Computed values

When RbCaF3 in Pm-3m is calculated with DFT (LDA), the compression modulus is 64 GPa. Experimentally, it has a bulk modulus of 50 GPa (295 K, high-pressure neutron powder diffraction).

When zircon-type HoPO4 is calculated with LAK, Reuss's bound, as under hydrostatic pressure, the compression modulus is 149 GPa. As measured, it has a bulk modulus of 152 GPa (zircon, single crystal, 300 K, high-pressure single-crystal XRD).

We ran hybrid DFT (HSE06) on W5B21 in P63/m and found that its compression modulus is 303 GPa.

We ran rVV10 on AlB2-type CrB2 in P6/mmm and found that its compression modulus is 259 GPa. In the lab, it shows a bulk modulus of 240.2 GPa (single crystal, 300 K, rectangular parallelepiped resonance).

When Mg7Si4O14(OH)2 in C2 is calculated with r2SCAN, Reuss's bound at 300 K, the compression modulus is 138 GPa. In the lab, Mg1.75SiH0.5O4 (alloy, hydrous wadsleyite, Imma) shows a bulk modulus of 153 GPa (single crystal, isothermal, K' fixed at 4, high-pressure X-ray diffraction).

When PbBi2S4 in Pnma is calculated with PBE0, Reuss's bound, as under hydrostatic pressure (remark: it relaxed far from the starting structure), the compression modulus is 23 GPa. When it is measured, the bulk modulus is 51 GPa (galenobismutite, single crystal, third-order Birch-Murnaghan fit to 20.9 GPa, X-ray diffraction under pressure).

When sillenite-type Bi12SiO20 is calculated with optB88-vdW, the compression modulus is 62 GPa. Experiment gives it a bulk modulus of 63 GPa (powder, synchrotron X-ray diffraction under pressure).

When B2 CsI is calculated with rev-vdW-DF2, the compression modulus is 13 GPa. In experiments on it, the bulk modulus is 12.8 GPa (CsCl structure, 298 K, adiabatic).

We ran SCAN on zinc-blende CuCl and found that its compression modulus is 55 GPa. In experiments on CuCl (F-43m), the bulk modulus is 39.33 GPa (zincblende, single crystal, adiabatic, ultrasonic pulse).

When hcp Tm in P63/mmc is calculated with vdW-DF3-opt2, the compression modulus is 49 GPa. Experiment gives Tm (P63/mmc) a bulk modulus of 44.5 GPa (CRC handbook value).

We ran DFT (r2SCAN) on dioptase (CuSiO3·H2O) and found that its compression modulus is 100 GPa.

We ran revPBE on α-Mg3Bi2 in P-3m1 and found that its compression modulus is 34 GPa. In experiments on it, the bulk modulus is 37 GPa (trigonal CaAl2Si2-type, 300 K, equation of state fit to powder XRD).